Compound	Symmetry	System	Functional	Remark	Atomic volume [Å³/atom]	lab value
hexagonal VCrIr3Mn3	No. 187	-2% uniaxial strain along [11-20]	HISS	doubtful: the cells may differ in a second way, such as a distortion that only some of them made, so their differences needn't come from the stated change	12.3	-
cubic distrontium germanide	No. 225	-1.5% uniaxial strain along [111]	SevenNet-0 (machine-learned potential)	-	37.4	unstrained Sr2Ge (Pnma): volume 33.67 Å³/atom (diffraction)
beta-nickel monoaluminide	-	-	LDA	-	11.4	volume 11.96 Å³/atom (diffraction)
yavapaiite-type BaHfP2O8	-	+1.5% uniaxial strain along [001]	r2SCAN	-	15.0	-
monoclinic CsKLi2Sn2S4	No. 8	-	PBEsol	-	26.9	-
tetragonal LiY2AuO2Te2	No. 115	+2.4% uniaxial strain along [100]	HSE06	-	19.9	-
rhombohedral Pb2Ge2STe3	No. 160	+2.4% biaxial strain in the (0001) plane	HSE06	-	29.9	-
wurtzite-kesterite AZTS	-	-	N12	-	22.5	-
orthorhombic Ga6P5As	No. 25	-	PET-OMAD-S (machine-learned potential)	-	20.5	-
orthorhombic SrGa2S2Se2	No. 66	-	r2SCAN	-	25.6	-
cubic manganese disilicide	No. 225	-	HSE06	-	14.3	-
TiZrTa2N4	Pmm2	-	r2SCAN	-	10.7	-